First-principles data

ordered In0.75Al0.25N in Pm, monoclinic; DFT (PBEsol); polycrystalline shear wave velocity: 3.203 km/s; Debye temperature from elastic wave velocities: 441.7 K
Sc3Ga3AlN7 in Cm, monoclinic; DFT (PBEsol); harmonic mean of the directional hole effective masses: 0.439 m_e
PbSnF2I2 in P4mm, tetragonal; r2SCAN meta-GGA; computed smallest direct gap: 2.163 eV
TiNiSi in F-43m, +1.6% uniaxial strain along [111]; PET-MAD-S 1.6 (machine-learned potential); strain energy per atom: 2.679 meV per atom; stress along the uniaxial loading direction (positive for tension): 3.879 GPa
HfO2 in Pa-3, cubic; DFT (PBE) (remark: doubtful); average nearest-neighbor distance ⟨d_NN⟩: 2.121 Å
LiMgNiF6 in P-31c; PBE+U; E_f: -2.9 eV per atom
TiTa in Cmmm, orthorhombic, uniaxially strained by +2.4% along [100], zero transverse strain; CHGNet 0.3.0 (machine-learned potential); lowest optical phonon frequency at Γ (imaginary shown as negative): 58.55 cm⁻¹
CaAgO2 in Cmme, orthorhombic, -1.2% uniaxial strain parallel to [001]; MACE-MPA-0 (machine-learned potential); mean atomic volume: 14 Å³/atom
Li16Nb2N8O in R-3, -1.6% biaxial strain in the (0001) plane; PET-OMat-S (machine-learned potential); strain energy per atom: 2.502 meV per atom; average in-plane stress (tensile positive): -2.573 GPa
ordered Sn0.5Ge0.5O2 in P21/c, monoclinic, +1% equibiaxial strain in (001); HSE06@PBE; computed band gap: 2.3 eV
8H-ZnS in P63mc; LAK; mean atomic volume: 20 Å³/atom [observed: volume 19.71 Å³/atom (8-layer polytype, diffraction)]
V6Ni16As7 in Fm-3m; DFT (PBE); E_f: -0.2 eV per atom